First-principles data

r²SCAN gives PdPb₂ (I4/mcm, No. 140) (-3% uniaxial strain along [001]) a length of lattice vector a of 7.007 Å, a unit cell dimension c of 5.729 Å, a D_calc of 12.30 g/cm³, an average nearest-neighbor distance of 2.949 Å, a minimum first-shell distance around Pb of 2.991 Å and a maximum distance from Pb to its first-shell neighbors of 3.714 Å. Experimentally, unstrained PdPb2 (CuAl2 type, I4/mcm) has a = 6.849, c = 5.833 Å (X-ray diffraction).

GGA-PBEsol predicts that MgPbZr₂S₆ (Pmm2, No. 25) has a length of lattice vector a of 4.325 Å, a b-axis lattice constant of 9.963 Å, a unit cell dimension c of 6.291 Å, a D_calc of 3.714 g/cm³, an average nearest-neighbor distance of 2.437 Å and a minimum first-shell distance around Zr of 2.318 Å.

GGA-PBE gives TiSO₅ (Pnma, No. 62) a length of lattice vector a of 11.21 Å, a b-axis lattice constant of 5.310 Å, a unit cell dimension c of 6.656 Å, a D_calc of 2.681 g/cm³ and an average nearest-neighbor distance of 1.571 Å. Experiment gives it a = 10.953, b = 5.152, c = 6.426 Å (298 K, diffraction, on the paper's own axes). Experiment gives TiSO5 (orthorhombic, Pmn21) a density of 2.96 g/cm³.

r²SCAN gives TiTa₅Pt₆ (P2/m, No. 10) (at 12 GPa) a length of lattice vector a of 5.615 Å, a b-axis lattice constant of 3.897 Å, a unit cell dimension c of 8.962 Å, a D_calc of 19.13 g/cm³, an average nearest-neighbor distance of 2.759 Å and a mean radius of the first coordination shell around the platinum site of 2.876 Å.

GGA-PBEsol predicts that ordered ZnS₀.₂₅Se₀.₅Te₀.₂₅ (Pmm2, No. 25) (+2% uniaxial strain along [100]) has a length of lattice vector a of 4.101 Å, a b-axis lattice constant of 4.021 Å, a unit cell dimension c of 11.14 Å, a D_calc of 5.237 g/cm³, an average nearest-neighbor distance of 2.436 Å and a minimum first-shell distance around Zn of 2.368 Å.

r²SCAN gives BaYCu₂O₅ (P4/mmm, No. 123) (-0.75% biaxial strain in the (001) plane) a length of lattice vector a of 3.833 Å, a unit cell dimension c of 7.501 Å, a D_calc of 6.529 g/cm³, an average nearest-neighbor distance of 2.085 Å, a minimum first-shell distance around Cu of 1.944 Å and a maximum distance from Cu to its first-shell neighbors of 2.010 Å.

GGA-PBEsol gives LuGaO₃ (C2/m, No. 12) a length of lattice vector a of 13.12 Å, a b-axis lattice constant of 3.288 Å, a unit cell dimension c of 6.082 Å, a D_calc of 7.549 g/cm³, an average nearest-neighbor distance of 1.909 Å and a cell angle beta (conventional cell) of 101.1 °. As measured, LuGaO3 (phase not stated) has a density of 8.8 g/cm³.

PBE+U gives Cr₂Ti₂O₇ (C2/m, No. 12) a length of lattice vector a of 6.044 Å, a b-axis lattice constant of 8.498 Å, a unit cell dimension c of 5.476 Å and a cell angle beta (conventional cell) of 100.1 °.

PBE+D3(BJ) gives WSe₃ (P-42₁m, No. 113) (-1.6% biaxial strain in the (001) plane) a length of lattice vector a of 11.61 Å, a unit cell dimension c of 3.877 Å, a D_calc of 5.348 g/cm³, an average nearest-neighbor distance of 2.310 Å, a minimum first-shell distance around W of 2.267 Å and a maximum distance from W to its first-shell neighbors of 2.438 Å.

GGA-PBEsol predicts that cubic BaTiO₃ (Pm-3m, No. 221) has a length of lattice vector a of 3.970 Å, a D_calc of 6.189 g/cm³, an average nearest-neighbor distance of 2.149 Å, a minimum first-shell distance around Ti of 1.985 Å and a maximum distance from Ti to its first-shell neighbors of 1.985 Å. In the lab, it shows a = 4.01 Å (cubic, above 120 C) and a density of 6.017 g/cm³ (cubic, above 393 K).

GGA-PBEsol gives gamma-WO₃ (-1.2% biaxial strain in the (100) plane) a length of lattice vector a of 7.655 Å, a b-axis lattice constant of 7.408 Å, a unit cell dimension c of 7.604 Å, a D_calc of 7.143 g/cm³, an average nearest-neighbor distance of 1.813 Å and a minimum first-shell distance around O of 1.797 Å. In experiments on WO3 (monoclinic, P21/c), a = 7.297, b = 7.528, c = 7.68 Å (powder, P21/n setting, XRD Rietveld refinement, on the paper's own axes). In experiments on unstrained WO3 (P21/c), the density is 7.16 g/cm³.

GGA-PBE predicts that GaTa (Cmmm, No. 65) has a length of lattice vector a of 3.584 Å, a b-axis lattice constant of 4.424 Å, a unit cell dimension c of 4.228 Å, a D_calc of 12.42 g/cm³ and an average nearest-neighbor distance of 2.772 Å.

PBE+U predicts that Ca2NiB6O12 (R-3) has a length of lattice vector a of 6.837 Å and a unit cell dimension c of 16.27 Å.

PBE+D3(BJ) predicts that S (P3₁21, No. 152) (+0.75% biaxial strain in the (0001) plane) has a length of lattice vector a of 4.359 Å, a unit cell dimension c of 4.405 Å, a D_calc of 2.203 g/cm³, an average nearest-neighbor distance of 2.076 Å, a minimum first-shell distance around S of 2.076 Å and a maximum distance from S to its first-shell neighbors of 2.076 Å. Measurements on unstrained S (octahedral (orthorhombic), Fddd) find a density of 2.07 g/cm³ (273 K).

GGA-PBE gives DyBi2O4Cl (P4/mmm) a length of lattice vector a of 3.903 Å, a unit cell dimension c of 9.097 Å, a D_calc of 8.148 g/cm³ and an average nearest-neighbor distance of 2.417 Å. When it is measured, a = 3.855, c = 8.893 Å (diffraction).

GGA-PBE predicts that LaAgOTe (P3m1) has a length of lattice vector a of 4.299 Å, a unit cell dimension c of 6.597 Å, a D_calc of 6.139 g/cm³ and an average nearest-neighbor distance of 2.477 Å.

rev-vdW-DF2 predicts that NiBr2 (P42/mnm) (remark: doubtful: a missing or small moment may come from starting with too little spin, or none) has a length of lattice vector a of 6.001 Å, a unit cell dimension c of 3.636 Å, a D_calc of 5.543 g/cm³, an average nearest-neighbor distance of 2.430 Å and a d_min(Ni–any atom) of 2.430 Å. In the lab, NiBr2 (R-3m) shows a density of 5.098 g/cm³ (300 K).

PBE+D3(BJ) gives Mo3ReS8 (Imm2) (-0.5% biaxial strain in the (010) plane) a length of lattice vector a of 3.118 Å, a b-axis lattice constant of 24.15 Å, a unit cell dimension c of 5.425 Å, a D_calc of 5.939 g/cm³, an average nearest-neighbor distance of 2.390 Å and a minimum first-shell distance around Re of 2.371 Å.

r²SCAN gives rutile SnO₂ (-1.6% biaxial strain in the (001) plane) a length of lattice vector a of 4.684 Å, a unit cell dimension c of 3.239 Å, a D_calc of 7.045 g/cm³, an average nearest-neighbor distance of 2.028 Å, a minimum first-shell distance around Sn of 2.028 Å and a maximum distance from Sn to its first-shell neighbors of 2.067 Å. In the lab, unstrained SnO2 (rutile, P42/mnm) shows a density of 6.85 g/cm³. In the lab, unstrained SnO2 (tetragonal, P42/mnm) shows a = 4.738, c = 3.187 Å.

rev-vdW-DF2 gives Ti₃ReSe₈ (P-6m2, No. 187) (at 0.5 GPa) a length of lattice vector a of 3.442 Å, a unit cell dimension c of 24.77 Å, a D_calc of 6.283 g/cm³, an average nearest-neighbor distance of 2.555 Å and a mean distance between the selenium site and the 3 closest atoms of 2.557 Å.

GGA-PBEsol gives ε-Ti2N (P42/mnm) a length of lattice vector a of 4.904 Å, a unit cell dimension c of 3.004 Å, a D_calc of 5.046 g/cm³ and an average nearest-neighbor distance of 2.058 Å. As measured, it has a = 4.945, c = 3.034 Å (database) and a density of 4.91 g/cm³ (X-ray density).

r²SCAN predicts that TiMoN₂ (Cc, No. 9) has a length of lattice vector a of 5.742 Å, a b-axis lattice constant of 10.03 Å, a unit cell dimension c of 5.512 Å, a D_calc of 7.195 g/cm³, an average nearest-neighbor distance of 2.133 Å and a cell angle beta (conventional cell) of 90.29 °.

PBE+D3(BJ) gives InGaSe2 (P-6m2) a length of lattice vector a of 3.897 Å, a unit cell dimension c of 16.40 Å, a D_calc of 5.274 g/cm³ and an average nearest-neighbor distance of 2.557 Å.

GGA-PBEsol predicts that ordered Mg₀.₅Cd₀.₅SnO₃ (R3, No. 146) (+1% biaxial strain in the (0001) plane) has a length of lattice vector a of 5.451 Å, a unit cell dimension c of 14.30 Å, a D_calc of 6.364 g/cm³, an average nearest-neighbor distance of 2.081 Å, a minimum first-shell distance around Mg of 2.094 Å and a maximum distance from Mg to its first-shell neighbors of 2.207 Å.